{"formula": "Ni3In2Bi2", "sg": "C2/m", "case": "-1.2% biaxial strain in the (010) plane", "xc": "MACE-MPA-0 (machine-learned potential)", "mean atomic volume [Å³/atom]": 19.6}
{"formula": "6R-calcium disilicide", "sg": "No. 166", "case": "started as R-3m (form 2)", "measured": "density 2.5 g/cm³ (298 K), a = 3.856, c = 30.643 Å (6R polytype, hexagonal setting, powder X-ray diffraction with LaB6 standard)", "xc": "GGA-PBEsol", "crystal density [g/cc]": 2.498, "average nearest-neighbor distance ⟨d_NN⟩ [Å]": 2.588, "lattice parameter along the a axis [Å]": 3.852, "unit cell dimension c [Å]": 29.86, "d_min(Ca–any atom) [Å]": 2.977}
{"formula": "ordered In1.5Ga0.5O3", "sg": "No. 146", "xc": "PBE+D3(BJ)", "mean atomic volume [Å³/atom]": 12.3}
{"formula": "B2 RuAl", "sg": "Pm-3m", "case": "+1% biaxial strain in the (111) plane", "xc": "GGA-PBE", "lowest zone-centre optic mode frequency (negative when imaginary) [cm⁻¹]": 294.4}